When Rh2O3(II)-type Ga₂O₃ (+2% biaxial strain in the (100) plane) is calculated with PBEsol, the volume is 9.6 Å³ per atom. As measured, unstrained Ga2O3 (C2/m) has a volume of 10.44 Å³/atom (273 K, diffraction).

We ran r2SCAN+rVV10 on chalcopyrite AgFeSe2 in I-42d and found that its maximum local spin moment is 3.497 Bohr magnetons.

We ran PBEsol on Li₂YO₆I in R3̄ (at 4 GPa) and found that its frequency of the lowest Γ-point optical mode (negative values denote imaginary frequencies) is 159.7 cm^-1, its direction-averaged optical dielectric constant is 3.728, its directionally averaged long-wavelength refractive index is 1.931 and its signed birefringence (n_ε − n_ω) is 0.030.

When wolframite-type NiWO₄ (+1.5% biaxial strain in the (100) plane) is calculated with BLYP+U (remark: not the ground state), the net magnetic moment μ is 0.33 μ_B/atom.

When BaCaSn in Pnma is calculated with HSE06, the lattice constant a is 8.892 angstrom, the b is 5.317 angstrom, the c is 9.735 angstrom, the volumetric mass density is 4.274 g/cm³, the mean nearest-neighbor separation is 3.380 angstrom and the average distance from Ba to its 16 nearest neighbors is 4.115 angstrom.

We ran optB88-vdW on Ba₂HFCl₂ in P4̄m2 and found that its average electron effective mass is 0.64 m_0.

When B19 WIr (+0.8% biaxial strain in the (001) plane) is calculated with PBEsol, the frequency of the lowest Γ-point optical mode (negative values denote imaginary frequencies) is 93.66 cm^-1.

We ran PBEsol on In₂BiPO₈ in Immm and found that its E_form is -1.38 eV atom⁻¹.

We ran PBEsol on Hf₄BN₃ in Pm3̄m and found that its B_0 is 261 GPa.

When Sr₂PtNi₃ in R3̄m is calculated with MACE-MPA-0 (machine-learned potential), the frequency of the lowest Γ-point optical mode (negative values denote imaginary frequencies) is 74.41 cm^-1.

When Al5N2PAs2 in R3m is calculated with LDA (remark: doubtful: it includes the strain energy of another functional's geometry), the E_form is -0.60 eV atom⁻¹.

When V5Si in Cmmm is calculated with r2SCAN (remark: without LO-TO splitting), the ω_max(Γ) is 396 cm^-1.